Calculated properties

Formula	Symmetry	System	observed	Theory	Remark	Mean atomic volume [Å^3/atom]
In5BP2As4	#1	-	-	PET-OMAD-S+D3(BJ) (machine-learned potential)	-	24.4
SiGe	#25	+3% biaxial strain in the (001) plane	-	LDA	-	21.6
SbTaC2	P63mc	-	-	PBEsol	doubtful: it relaxed to a cell whose proportions differ from the given one's by over 8%	17.9
ZrPtS4	#10	+1.2% uniaxial strain along [010]	-	PBE+D3(BJ)	-	19.8
ZrWC2	P-6m2	+1.2% biaxial strain in the (0001) plane	-	rev-vdW-DF2	-	12.0
YSc2GaN4	#160	-	-	PET-MAD-S 1.6 (machine-learned potential)	-	11.6
CuInBr4	#12	at 2 GPa	-	PBE+D3(BJ)	-	24.8
HfSSe	P-3m1	P-3m1 order with 38% unlike pairs	-	PBE+D3(BJ)	-	22.9
CuGaOSe	R3m	at 6 GPa	-	MACE-MPA-0 (machine-learned potential)	-	15.8
Ni5AuZn6	#47	-	-	PBEsol	-	12.1
Zr2TiSiO8	#119	-2% biaxial strain in the (001) plane	-	PBE	-	11.6
GaAlP2	#115	-	-	PET-MAD-S 1.6+D3(BJ) (machine-learned potential)	-	20.1
PtPdSi	F-43m	+3% uniaxial strain along [001]	-	PBE	-	15.7
GaAl5N4As2	P3m1	-	-	PBE	-	14.4
ZrNbRu2Si2	#6	+2% biaxial strain in the (010) plane	-	PBEsol	-	15.2
PtCu3Sn4	#10	-	-	PBE	-	19.8
Cu2SSe	#156	+0.75% biaxial strain in the (0001) plane	-	PET-OMat-S (machine-learned potential)	-	18.8
ε-tantalum nitride	#189	+0.8% uniaxial strain along [0001]	unstrained TaN (P-62m): volume = 11.34 Å³/atom (diffraction)	MACE-MPA-0 (machine-learned potential)	-	11.2
rock-salt CaSe	Fm-3m	+0.75% uniaxial strain along [110]	-	PET-OMat-S+D3(BJ) (machine-learned potential)	-	25.4
RbNa2FeO3	#62	-	-	PBE+U	-	16.0
W2MoN3	#38	-1% biaxial strain in the (001) plane	-	r2SCAN	-	10.1
Hf2ZrTiO8	#111	-4.5% biaxial strain in the (001) plane	-	SevenNet-l3i5 (machine-learned potential)	-	10.4
NiPtAsI	#156	-	-	PBEsol	-	18.9
Pr2Cr15Pb2C3	#166	-	-	PBE	-	13.7
Ca2MnB2O6	P21/c	-	-	PBE+U	-	12.2
Sn2S3Se	#156	-	-	rev-vdW-DF2	-	23.9
rock-salt lithium chloride	#225	-1% biaxial strain in the (001) plane	unstrained LiCl (Fm-3m): volume = 17.00 Å³/atom (diffraction)	r2SCAN+D3(BJ)	-	15.7
InGa4As5	#160	-1.6% uniaxial strain along [1-100]	-	PET-OMat-S (machine-learned potential)	-	24.8
Fe2Co4PbSi	#166	-0.5% biaxial strain in the (0001) plane	-	PBE	-	12.7
Pb5Sb	R32	-	-	PBEsol	-	29.1
Ga3AlAs3Sb	#8	-	-	GFN1-xTB (tight binding)	-	24.6
indium oxybromide	#59	+4.5% uniaxial strain along [010]	-	PBE+D3(BJ)	-	22.1